Simulation summary

With r²SCAN, we obtain for SnMgSe$_{2}$ in R$\bar{3}$m a lowest optical phonon at the zone centre (negative if imaginary) of 51.73 cm⁻¹.
Calculations on ordered Cd$_{0.8}$Hg$_{0.2}$S$_{0.8}$Te$_{0.2}$ in I$\bar{4}$m2 with r²SCAN+D3(BJ)-ATM yield a formation energy of -0.65 eV/atom.
With HSE, we obtain for ZnAu$_{2}$La$_{3}$ in P4/mmm a density of states within about 0.4 eV of the Fermi level of 0.670 states/eV per atom and a highest zone-centre vibration of the computed cell of 139.9 cm⁻¹.
Calculations on Zr$_{3}$BN in R32 with LAK yield a density of states within about 0.2 eV of the Fermi level of 0.572 states/eV per atom.
Calculations on MgBaAsBr in P4/nmm with PET-MAD-S 1.6 (machine-learned potential) yield a bulk modulus of 32 GPa.
Calculations on HfV2Rh9 in P-3m1 (+0.8% biaxial strain in the (0001) plane) with MACE-MPA-0 (machine-learned potential) yield a lowest optical phonon at the zone centre (negative if imaginary) of 81.76 cm⁻¹.
With GGA-PBEsol, we obtain for Pt$_{5}$PdLa$_{4}$Ca$_{2}$ in I4/mmm a density of states within about 0.4 eV of the Fermi level of 0.530 states/eV per atom, a shear modulus (Hill average) of 26.14 GPa, a Young's modulus (Hill average) of 70.77 GPa, a highest zone-centre vibration of the computed cell of 211.9 cm⁻¹, an energy of mixing from CaLa2Pd3 and CaLa2Pt3 in the P4/mmm structure of -3.118 meV/atom and a Poisson's ratio (Hill average) of 0.354.
Calculations on IrNaS$_{2}$ in R$\bar{3}$m with GGA-PBEsol yield a volume of 17.5 Å³/atom.
Calculations on TiPbSc$_{2}$O$_{6}$ in R3 (biaxially strained by +1.2% in the (0001) plane) with r²SCAN yield a strain normal to the (0001) plane of -1.039 %.
Calculations on ordered Sc$_{0.75}$Ga$_{0.25}$N in Cmmm with r²SCAN yield a lowest optical phonon at the zone centre (negative if imaginary) of 89.59 cm⁻¹, a mean lattice thermal conductivity at 300 K of 6.020 W/(m K) and a mean lattice thermal conductivity at 300 K with a single isotope of each element of 6.026 W/(m K).
With rVV10, we obtain for Al$_{2}$In$_{4}$PSb$_{5}$ in P3m1 a volume of 32.9 Å³/atom.
With PBEsol+SOC, we obtain for cubic perovskite HgCsCl$_{3}$ a volume of 29.1 Å³/atom. In the lab, it shows a volume of 32.20 Å³/atom (diffraction).
Calculations on Ga$_{2}$InP$_{3}$ in Cc with r²SCAN yield a highest zone-centre vibration of the computed cell of 379.8 cm⁻¹.
Calculations on Nb4Rh4Ga2BiSb in I-4 (on the lattice of Nb4Co4Ga2BiSb) with HSE (remark: without LO-TO splitting) yield a highest zone-center phonon of 323 cm-1.
With r²SCAN, we obtain for Nb$_{5}$V$_{2}$ in R$\bar{3}$m a density of states within about 0.2 eV of the Fermi level of 1.413 states/eV per atom.
With r²SCAN, we obtain for ordered In$_{0.375}$Ga$_{0.625}$P$_{0.25}$As$_{0.75}$ in R3m (strained +3.6% in shear between [1$\bar{1}$00] and [0001]) an energy relative to the unstrained cell of 3.274 meV/atom and a shear stress of 1.191 GPa.
Calculations on Rh$_{2}$WMg in P4/mmm with PET-OMAD-S (machine-learned potential) yield a shear modulus (Hill average) of 88.94 GPa, a Young's modulus (Hill average) of 227.7 GPa, an elastic constant C11 of 327.9 GPa, an elastic constant C12 of 82.27 GPa, an elastic constant C13 of 135.6 GPa and an elastic constant C33 of 205.9 GPa.
Calculations on SnAu$_{2}$MgCa in I$\bar{4}$m2 with SevenNet-0 (machine-learned potential) yield an elastic constant C44 of 8.96 GPa and a Poisson's ratio (Hill average) of 0.423.
With optB88-vdW, we obtain for VMoS$_{3}$Te in P3m1 a volume of 19.9 Å³/atom.
Calculations on Cs2TiCl4Br2 in C2/m (on the lattice of Cs2HfCl4Br2) with r²SCAN yield a lowest optical phonon at the zone centre (negative if imaginary) of 32.66 cm⁻¹, a mean electronic relative permittivity of 3.194 and a long-wavelength refractive index (mean over directions) of 1.787.
Calculations on Co$_{8}$Pd in I4/mmm with SevenNet-0 (machine-learned potential) yield a volume of 11.3 Å³/atom.
With GGA-PBEsol, we obtain for CdZn$_{2}$Pd$_{6}$V$_{3}$ in Cmmm a longitudinal speed of sound in a polycrystal of 5.337 km/s, a transverse speed of sound in a polycrystal of 2.797 km/s and an elastic Debye temperature of 385.1 K.
With AK13, we obtain for AlGaMgS$_{2}$Te$_{2}$ in P1 a hole mass (harmonic mean over directions) of 1.696 m_e.
With GGA-PBEsol, we obtain for CuMo$_{3}$ in Immm (same cell size and shape as Mo$_{3}$Ag) a density of states within about 0.2 eV of the Fermi level of 0.833 states/eV per atom, a mean Fermi velocity of 3.864 10⁵ m/s, a Drude plasma energy (mean over directions) of 5.111 eV and a resistivity times mean free path, ρλ (mean over directions) of 8.765 10⁻¹⁶ Ω m².
Calculations on Ga$_{3}$BiS$_{2}$Te$_{4}$ in R3m with r²SCAN+D3(BJ) yield a density of 6.311 g/cm³, a mean distance to the nearest neighbour of 2.706 Å, a lattice constant a of 3.944 Å and a mean distance from the Ga site to its first shell of neighbours of 2.753 Å.
Calculations on L12 Fe$_{3}$Ge with HSE yield a density of states within about 0.4 eV of the Fermi level of 0.365 states/eV per atom, a spin polarisation near the Fermi level of -26.19 % and a largest spin moment on one atom of 2.995 μB. Measurements on Fe3Ge (Pm-3m) find an ordered moment of 2.2 μB (for Fe, magnetization and Mossbauer spectroscopy).
Calculations on AlPd$_{2}$Mg$_{2}$ in Immm (+0.5% strain applied along the [001] axis) with LAK yield a density of states within about 0.2 eV of the Fermi level of 0.358 states/eV per atom.
Calculations on In$_{4}$AuCo in P4/mmm with HSE yield a formation energy of 0.00 eV/atom.
With DFT-LDA, we obtain for 1T-vanadium(IV) selenide a magnetic moment of 0.00 μB/atom.
With HISS, we obtain for Sn$_{2}$GePb$_{9}$ in P3m1 a volume of 37.9 Å³/atom.
Calculations on Al$_{2}$C in P$\bar{3}$m1 with r²SCAN+rVV10 yield a density of states within about 0.2 eV of the Fermi level of 0.308 states/eV per atom.
Calculations on PdV$_{2}$SrSe$_{8}$ in P$\bar{3}$ with GGA-PBEsol (remark: doubtful: the gap is so narrow that the bands may be inverted) yield a hole mass (harmonic mean over directions) of 0.736 m_e.